First-principles data

When WMoIrPt (Pmm2, No. 25) (uniaxial strain ∥ [001]: +1%) is calculated with DFT-PBE, the density of states within about 0.2 eV of the Fermi energy is 0.522 states/eV per atom, the ⟨v_F⟩ is 5.221 10⁵ m/s, the E_strain is 2.226 meV atom⁻¹ and the uniaxial stress σ (positive in tension) is 4.435 GPa.

When FeCoB2 (Pmn21) is calculated with DFT-PBEsol, the formation energy per atom is -0.45 eV atom⁻¹.

When antifluorite K₂S is calculated with PBEsol+D3(BJ), the lowest zone-center optical phonon frequency (negative if imaginary) is 139.6 cm^-1.

We ran GFN1-xTB (tight binding) on anatase TiO₂ (+4.5% [100]/[001] shear strain) and found that its theoretical E_g is 1.74 eV. Measurements on unstrained TiO2 (anatase, I41/amd) find a band gap of 3.2 eV.

We ran DFT-PBEsol on ordered CdSe₀.₅Te₀.₅ (P3m1, No. 156) and found that its theoretical minimum direct band gap is 0.151 eV.

We ran MACE-MPA-0 (machine-learned potential) on Al₃NPSb (P3m1, No. 156) and found that its V/N is 19.2 Å³/atom.

We ran optB86b-vdW on TaSi2CGe2 (Imm2) (remark: doubtful: it includes the strain energy of another functional's geometry) and found that its formation energy per atom is 0.28 eV atom⁻¹.

We ran DFT-PBEsol on ordered MgTe₀.₅Se₀.₅ (P-6m2, No. 187) and found that its Hill shear modulus is 26.48 GPa, its polycrystalline Young's modulus (Hill) is 68.62 GPa, its stiffness matrix element C11 is 93.43 GPa, its stiffness matrix element C12 is 41.67 GPa and its stiffness matrix element C13 is 29.39 GPa.

When ScBN₂ (C2/m, No. 12) (under biaxial strain of +1.2% in the (001) plane) is calculated with DFT (LDA), the density of states within about 0.2 eV of the Fermi energy is 0.120 states/eV per atom.

We ran DFT-PBE on GeSc2S4 (I-4m2) and found that its m_h* (harmonic average over directions) is 0.199 mₑ.

We ran DFT-PBE on Fe₃Ga (Fm-3m, No. 225) (in the unit cell of Fe₃Si) and found that its net magnetic moment μ is 1.36 μ_B/atom.

We ran DFT-r2SCAN on CoMg₂ (P-3m1, No. 164) (remark: doubtful: it includes the strain energy of another functional's geometry) and found that its formation energy per atom is 0.22 eV atom⁻¹.

We ran DFT-PBEsol on SnSi2CGe2 (Imm2) (+2% biaxial strain in the (001) plane, other dimensions held) and found that its average in-plane normal stress (+ tensile, − compressive) is 3.586 GPa.

When Cd₂Zn₂S₃Se (R3m, No. 160) is calculated with SevenNet-0+D3(BJ) (machine-learned potential), the V/N is 23.0 Å³/atom.

We ran SevenNet-l3i5 (machine-learned potential) on Cs2AgSbI6 (P4/mmm) (+3.6% biaxial strain in the (100) plane) and found that its V/N is 47.5 Å³/atom.

We ran DFT-r2SCAN on Li₆MgCl₈ (Fm-3m, No. 225) and found that its V/N is 18.0 Å³/atom.

When SnSi3O8 (C2) (+1.5% uniaxial strain along [010]) is calculated with DFT-PBEsol, the m_e* is 0.76 mₑ.

When TiSnSe4 (P3m1) (+2.25% uniaxial strain along [0001]) is calculated with PBE+D3(BJ), the length of lattice vector a is 3.669 Å, the c is 12.32 Å, the crystal density is 5.578 g/cm3, the nearest-neighbor distance averaged over all atoms is 2.637 Å, the shortest center-to-vertex distance in the Ti coordination polyhedron is 2.585 Å and the distance from Ti to its farthest first-shell neighbor is 2.592 Å.

When Pb₂ZrTiO₆ (P4/mmm, No. 123) (initialized in the P4/mmm phase) is calculated with PBEsol0 (remark: doubtful: the step to a band edge, which was taken from another method's bands, may not hold here), the theoretical E_g is 4.17 eV.

We ran PET-OMAD-S (machine-learned potential) on AuSn₈Sb (C222, No. 21) and found that its V/N is 26.6 Å³/atom.

We ran GW (G0W0@PBE) on CdZnSSe (P3m1, No. 156) and found that its theoretical E_g is 1.44 eV. Experiment gives Cd0.5Zn0.5S0.5Se0.5 (wurtzite, P63mc) a band gap of 2.45 eV (film, 300 K, optical transmission).

When PbSnSSe (Amm2, No. 38) is calculated with DFT (LDA), the V/N is 24.6 Å³/atom.

When ordered Cd₀.₅Zn₀.₅Se (P3m1, No. 156) is calculated with DFT-PBE, the Hill shear modulus is 18.82 GPa, the polycrystalline Young's modulus (Hill) is 50.04 GPa, the stiffness matrix element C11 is 72.92 GPa, the stiffness matrix element C12 is 37.82 GPa and the stiffness matrix element C13 is 31.90 GPa.

We ran DFT-PBEsol on Co₃Pd₃In₂Bi₂ (Pmm2, No. 25) (under biaxial strain of -1% in the (010) plane) and found that its net magnetic moment μ is 0.26 μ_B/atom.